rhombohedral BiSbSeTe2 (R3m, rhombohedral), freestanding sheet, 1 layer; PBE0@PBE; calculated direct gap E_g,dir: 1.986 eV
orthorhombic InSn (Cmme, orthorhombic); r²SCAN; calculated VBM–CBM gap: 0.00 eV [observed: InSn (phase not stated): band gap 0 eV (a metal, no gap)]
InI (Cmcm), (010) surface, 18.7 Å film; LDA; calculated direct gap E_g,dir: 1.304 eV
(11-20)-oriented hexagonal FeNi surface (P-6m2, hexagonal), 7.4 Å film; EAM (force field); surface energy: 1.82 J/m²
orthorhombic Rb2Se3 (Cmc21, orthorhombic); PBEsol; lattice constant a: 7.580 Å; b: 10.96 Å; c: 7.691 Å; theoretical density: 4.239 g/cm3; average distance from each atom to its closest neighbor: 2.802 Å; shortest interatomic distance: 2.411 Å [observed: a = 7.856, b = 10.858, c = 7.977 Å (diffraction, on the paper's own axes)]
Ga6Te2SeS3, sheet; r²SCAN; average distance from each atom to its closest neighbor: 2.443 Å; thickness between the outermost atoms: 4.784 Å; lattice constant a: 6.585 Å; average bond length from Te to its 3 closest atoms: 2.616 Å; average bond length from Se to its 3 closest atoms: 2.428 Å
θ-Al2Cu (I4/mcm); optB88-vdW; DOS near E_F (about ±0.2 eV): 0.355 states/eV per atom
hexagonal BrCl2Na3 (P-6m2, hexagonal); PBEsol+D3; elastic Debye temperature θ_D: 243.1 K
(11-20)-oriented NiAs-type CuSn surface, 8.2 Å film; PBEsol; E_vac − E_F: 4.57 eV
monoclinic Al8C3Ge3 (Cm, monoclinic); PBE; average bond length from Ge to its 4 closest atoms: 2.567 Å
BaSr2Ti3O9 (P-3m1); PBEsol; harmonic average of the effective mass of holes over crystal directions: 1.083 m_e
BaFeNiAl9 (P-6m2); r²SCAN; DOS near E_F (about ±0.4 eV): 0.232 states/eV per atom
trigonal ordered Ta0.5Nb0.5WC2 (P3m1, trigonal), neutral W-site vacancy (V_W) (site 1 of 2), 32-atom cell; AM05; DOS near E_F (about ±0.4 eV): 0.229 states/eV per atom
orthorhombic Br3Cl3Rb2Te (Fmm2, orthorhombic); LDA; orientationally averaged electronic relative permittivity ε_r,∞: 4.318; mean long-wavelength refractive index: 2.078
trigonal Br6IrRu (P-31m, trigonal), neutral Br self-interstitial (Br_i), 24-atom cell; PBE+D3(BJ); DOS near E_F (about ±0.4 eV): 0.313 states/eV per atom
orthorhombic AsCaISr (Pmm2, orthorhombic), neutral Sr-site vacancy (V_Sr), 32-atom cell, from the pure elements; PBEsol; formation enthalpy: 2.53 eV